Lattice constant c: calculated and measured

PdSn2 (I41/acd)
- calculated, DFT-LDA: 24.18 Å
- calculated, PBE0: 24.27 Å
- calculated, DFT (PBEsol): 24.39 Å
- calculated, DFT (PBE): 24.83 Å
- calculated, HSE06 hybrid DFT: 24.26 Å
- measured: 24.353 Å (diffraction)
- measured: 24.39 Å (low-temperature, tI48)

ilmenite CdTiO3 (R-3)
- calculated, r2SCAN meta-GGA: 14.92 Å
- calculated, DFT (PBEsol): 14.85 Å
- calculated, HSE06 hybrid DFT: 14.94 Å
- calculated, DFT (PBE): 15.1 Å
- measured: 14.906 Å (ilmenite, low-temperature form)
- measured: 14.94 Å (E2_2 (ilmenite type))
- measured: 14.822 Å (ilmenite, powder)

TmNi4B (P6/mmm)
- calculated, DFT (PBE): 6.93 Å
- measured: 6.917 Å (diffraction)

Y3Ni7B2 (P63/mmc)
- calculated, DFT (PBE): 14.29 Å
- measured: 14.343 Å (298 K)

α-Nb3Br8
- calculated, r2SCAN+D3(BJ): 13.04 Å
- measured: 12.93 Å (α)

RbEuS2 (R-3m)
- calculated, DFT (PBEsol): 22.55 Å
- measured: 22.84 Å (α-NaFeO2 type, X-ray diffraction)
- measured: 22.89 Å

BaOsF6 (R-3)
- calculated, DFT (PBEsol): 7.202 Å
- calculated, r2SCAN meta-GGA: 7.174 Å
- measured: 7.266 Å (single crystal, 100 K, single-crystal X-ray diffraction)

Tl6SI4 (P4/mnc)
- calculated, HSE06 hybrid DFT: 9.932 Å
- calculated, DFT-LDA: 9.366 Å
- calculated, PBE0: 9.942 Å
- calculated, DFT (PBEsol): 9.561 Å
- calculated, r2SCAN meta-GGA: 9.801 Å
- measured: 9.588 Å (293 K, diffraction)

Ta9Ni2S6 (P-62m)
- calculated, r2SCAN meta-GGA: 3.386 Å
- measured: 3.37 Å (experimental cell quoted from Harbrecht and Franzen)

LaFeSi (P4/nmm)
- calculated, DFT (PBEsol): 7.023 Å
- calculated, r2SCAN meta-GGA: 7.237 Å
- calculated, DFT (PBE): 7.218 Å
- measured: 7.179 Å (Cu2Sb type)
- measured: 7.16 Å (tetragonal layered 111-type, powder X-ray diffraction)

PrNiO3 (R-3c)
- calculated, DFT (PBEsol): 12.61 Å
- measured: 13.132 Å (rhombohedral perovskite, 873 K, powder diffraction)
- measured: 13.106 Å (rhombohedral perovskite, 773 K, powder diffraction)

Mg2CeCu9 (P63/mmc)
- calculated, DFT-LDA: 15.73 Å
- measured: 16.29 Å (hexagonal, ordered CeNi3-derived, 300 K, powder x-ray diffraction)

4H-CdBr2
- calculated, HSE06+D3: 12.84 Å
- calculated, PBE+D3(BJ): 12.56 Å
- measured: 12.561 Å (Cd(OH)Cl type (C27))

Rb2CdSe2O6 (R-3m)
- calculated, HSE06 hybrid DFT: 19.9 Å
- calculated, DFT (PBEsol): 19.64 Å
- calculated, DFT-LDA: 19.13 Å
- calculated, r2SCAN meta-GGA: 19.72 Å
- measured: 19.669 Å (298 K, diffraction)

DyCuAs2 (P4/nmm)
- calculated, DFT (PBEsol): 9.684 Å
- measured: 9.847 Å (295 K, diffraction)
- measured: 9.847 Å (powder X-ray diffraction)

Ba4Al5 (P63/mmc)
- calculated, r2SCAN meta-GGA: 18.04 Å
- measured: 17.782 Å (single crystal, X-ray diffraction)